Calculated properties

PBE+D3(BJ) gives HfSSe [#156] (uniaxially strained by +1.5% along [1-100]) a length of lattice vector a of 3.695 angstrom, a cell parameter along the c axis of 5.910 angstrom, a density of 6.943 g/cc, a ⟨d_NN⟩ of 2.580 angstrom, a minimum first-shell coordination distance d_min of S of 2.535 angstrom and a distance from S to its farthest first-shell neighbor of 2.546 angstrom.
LDA predicts that Zr2SC MAX phase [P63/mmc] (remark: doubtful: it includes the strain energy of another functional's geometry) has a formation energy of -1.63 eV/atom.
MACE-MPA-0 (machine-learned potential) predicts that Sr3HfTi2O9 [#164] has a modulus of rigidity (Hill average) of 100.7 GPa, a Young's modulus (Voigt–Reuss–Hill average) of 251.6 GPa, a C11 of 303.2 GPa, a C12 of 102.1 GPa, a C13 of 103.2 GPa and a C33 of 281.8 GPa.
r2SCAN predicts that Na4LiF5 [I4/mmm] (+1% biaxial strain in the (001) plane) has a strain energy per atom of 0.908 meV/atom and a direction-averaged in-plane stress σ_ip (positive for tension) of 1.243 GPa.
rigid-ion Morse (force field) predicts that SrZrO3 (strontium zirconium trioxide) [#63] has a volume per atom of 14.1 Å3/atom. In the lab, SrZrO3 (Pnma) shows a volume of 13.79 Å³/atom (diffraction).
SevenNet-l3i5+D3(BJ) (machine-learned potential) gives ScGaAl2N4 [#111] (applied [001]–[100] shear of +1.5%) a strain energy per atom of 0.835 meV/atom and a shear stress of 1.536 GPa.
PBEsol predicts that TaTi3Si3Ge [#25] (+2.4% (001) biaxial strain) has a length of lattice vector a of 3.662 angstrom, a length of lattice vector b of 4.527 angstrom, a cell parameter along the c axis of 7.330 angstrom, a density of 6.580 g/cc, a ⟨d_NN⟩ of 2.574 angstrom and a minimum first-shell coordination distance d_min of Si of 2.555 angstrom.
PBEsol predicts that ordered InAs0.75Sb0.25 [#25] has a density of 5.616 g/cc, a ⟨d_NN⟩ of 2.660 angstrom, a length of lattice vector a of 4.383 angstrom, a length of lattice vector b of 8.789 angstrom, a cell parameter along the c axis of 6.185 angstrom and an average distance from the In site to its 4 nearest neighbors of 2.686 angstrom.
vdW-DF-cx gives Mg2Mn3AlS8 [#166] (remark: doubtful) a near-Fermi-level density of states (DOS, window half-width ≈ 0.4 eV) of 0.587 states/eV per atom and a DOS spin polarization near E_F of -68.84 %.
rev-vdW-DF2 gives a nanosheet of SnSe2 (stannic selenide) an ionization energy of 6.16 eV.
r2SCAN predicts that WAs2 (tungsten diarsenide) [#12] has a density of 10.84 g/cc, a ⟨d_NN⟩ of 2.544 angstrom, a length of lattice vector a of 9.076 angstrom, a length of lattice vector b of 3.350 angstrom, a cell parameter along the c axis of 7.719 angstrom and a ∠(a, c) of the conventional cell of 119.4 deg. In the lab, WAs2 (C2/m) shows a = 9.079, b = 3.318, c = 7.692 Å (on the paper's own axes).
PBEsol gives ordered Sc0.5Ga0.5N [#166] (keeping the ScInN2 lattice) a C11 of 260.0 GPa, a C12 of 63.13 GPa, a C13 of 5.78 GPa, a C33 of 309.3 GPa and a C44 of 41.00 GPa.
AM05 predicts that Mn2RuCoGe2 [#187] has a magnetic moment per atom of 0.95 Bohr magnetons per atom.
PBE predicts that elemental barium-I has an incompressibility of 9 GPa. In experiments on it, the bulk modulus is 10.3 GPa (bcc, 298 K, annealed).
PBE+U predicts that Ba2MnTl2O6 [I4/mmm] has a formation energy of -1.99 eV/atom.
SevenNet-l3i5 (machine-learned potential) predicts that Ta2WCo9 [#164] has an incompressibility of 270 GPa.
PBE predicts that KBBF (KBe2BO3F2) [R32] (remark: without LO-TO splitting) has a maximum zone-center phonon frequency (no LO-TO splitting) of 1273 cm⁻¹.
vdW-DF gives LiAgCl2 [#123] a volume per atom of 22.0 Å3/atom.
PBEsol gives Ti2Nb2CN3 [Pmmm] a length of lattice vector a of 3.056 angstrom, a length of lattice vector b of 4.312 angstrom, a cell parameter along the c axis of 6.137 angstrom, a density of 6.891 g/cc, a ⟨d_NN⟩ of 2.148 angstrom and a minimum first-shell coordination distance d_min of C of 2.135 angstrom.
WC predicts that PbCd2SSe2 [#164] (+3.6% (0001) biaxial strain) has a volume per atom of 24.4 Å3/atom.
revPBE gives LaAl4 [#139] a near-Fermi-level density of states (DOS, window half-width ≈ 0.2 eV) of 0.505 states/eV per atom.
RPBE predicts that BaSrHf2O6 [#123] (+1.6% (110) biaxial strain) has a strain energy per atom of 6.351 meV/atom and a direction-averaged in-plane stress σ_ip (positive for tension) of 4.624 GPa.
PBEsol gives Nb2S5 [#55] a lowest ω_opt(Γ) (< 0 if imaginary) of -38.85 cm⁻¹.
Stillinger-Weber (force field) gives ordered ZnS0.75Se0.25 [#156] (under 1.5 GPa pressure) a lowest ω_opt(Γ) (< 0 if imaginary) of 63.38 cm⁻¹.
PBE+D3 predicts that KCuAgI3 [#25] (remark: without LO-TO splitting) has a maximum zone-center phonon frequency (no LO-TO splitting) of 147 cm⁻¹.
PBE predicts that hexagonal germanium(IV) oxide has an incompressibility of 41 GPa. Experimentally, GeO2 (P3221) has a bulk modulus of 35 GPa (quartz).
PBE+D3(BJ) predicts that TiSn2S6 [#164] (-2.4% (0001) biaxial strain) has an electron effective mass m* of 0.78 mₑ.
BLYP predicts that orthorhombic TiNiSi [Pnma] (-3% uniaxial strain along [010]) has a near-Fermi-level density of states (DOS, window half-width ≈ 0.4 eV) of 0.537 states/eV per atom.
SevenNet-l3i5+D3(BJ) (machine-learned potential) gives Li2GaAlGe2 [#160] (remark: without LO-TO splitting) a maximum zone-center phonon frequency (no LO-TO splitting) of 348 cm⁻¹.
PBE+D3(BJ) gives LiInPCl [R3m] (at 8 GPa) a volume per atom of 17.9 Å3/atom.
PBEsol predicts that AuSb4 [#15] has a near-Fermi-level density of states (DOS, window half-width ≈ 0.2 eV) of 0.438 states/eV per atom.
PBEsol predicts that La2NiZnSb4 [#115] (-1.6% (110) biaxial strain) has an out-of-plane strain ε_⊥ for the (110) orientation of 1.267 %.